First-principles data

* fluorite CdF₂ (space group Fm3̄m, cubic), (111) slab, slab thickness = 15.8 Å: r2SCAN ionization potential (IP) 8.6 eV; vs expt.: CdF2 (Fm-3m): ionisation energy = 11.7 eV (photoemission threshold, Ar-sputtered and annealed surface, UPS)
* rhombohedral NaKI₂ (space group R3̄m, rhombohedral), (112̄0) slab, slab thickness = 4.7 Å: HSEsol ionization potential (IP) 6.4 eV
* γ-GaSe, atomically thin sheet, 1 layer thick: LDA ionization potential (IP) 6.1 eV; vs expt.: GaSe (P-6m2): ionisation energy = 5.4 eV (ultraviolet photoemission in ultrahigh vacuum)
* wurtzite AlAs (space group P6₃mc, hexagonal), (112̄0) slab, slab thickness = 4.0 Å: PBEsol ionization potential (IP) 5.8 eV; vs expt.: AlAs (F-43m): ionisation energy = 6 eV
* trigonal BeCl₂ (space group P3̄m1, trigonal), atomically thin sheet, 1 layer thick: rev-vdW-DF2 ionization potential (IP) 7.8 eV
* rhombohedral Al₃GaO₆ (space group R3̄, rhombohedral), (112̄0) slab, slab thickness = 4.9 Å: r2SCAN ionization potential (IP) 7.7 eV
* orthorhombic Ge₂SSe (space group Pmc2₁, orthorhombic), atomically thin sheet, 1 layer thick: r2SCAN ionization potential (IP) 4.9 eV; vs expt.: Ge2SSe (alloy, Pnma): ionisation energy = 5.6 eV (XPS)
* orthorhombic SnSi₂CGe₂ (space group Imm2, orthorhombic), (100) slab, slab thickness = 3.8 Å: PBE ionization potential (IP) 4.9 eV